First-principles data

rev-vdW-DF2 run on orthorhombic GeSe, 2D form, number of layers: 3 finished: calculated Eg = 0.9 eV; vs experiment: GeSe (Pnma): band gap = 1.26 eV (nanostructure, 4 layers, diffuse reflectance)
DFT-PBEsol run on BaCd2CTe in P3m1 finished: calculated Eg = 0.0 eV
revPBE run on Ag2BiCs2K2Sb in Pm, no. 6 finished: calculated Eg = 1.0 eV
vdW-DF-cx run on Al2NiRu(1 1 0) surface in P4/mmm, no. 123, film thickness 8.5 Å finished: calculated Eg = 0.0 eV
B3PW91 run on rock-salt PbSe finished: calculated Eg = 1.3 eV; vs experiment: band gap = 0.27 eV (approximate)
HSE06@PBE run on HgZn7S8 in Pm finished: calculated Eg = 2.4 eV
DFT-r2SCAN run on O4TiV in Cmmm, no. 65 finished: calculated Eg = 0.0 eV
WC run on Pt, (111)-oriented slab, thickness ≈ 9 Å finished: calculated Eg = 0.0 eV
DFT-HSE06 run on rock-salt MgSe(1 1 0) surface, film thickness 5.8 Å finished: calculated Eg = 0.9 eV; vs experiment: bulk MgSe (zinc blende, F-43m): band gap = 4.05 eV (300 K)
WC run on ClI2Na3(11-20) surface in P-3m1, no. 164, film thickness 8.8 Å finished: calculated Eg = 3.4 eV
DFT-HSE06 run on Be3S2Te2Zn(11-20) surface in R3m, no. 160, film thickness 3.8 Å finished: calculated Eg = 4.1 eV
LAK run on marcasite-type OsP2 in Pnnm, (010) surface, 5.9 Å film finished: calculated Eg = 0.5 eV; vs experiment: bulk OsP2 (Pnnm): band gap = 1.13 eV (powder, 298 K, diffuse reflectance)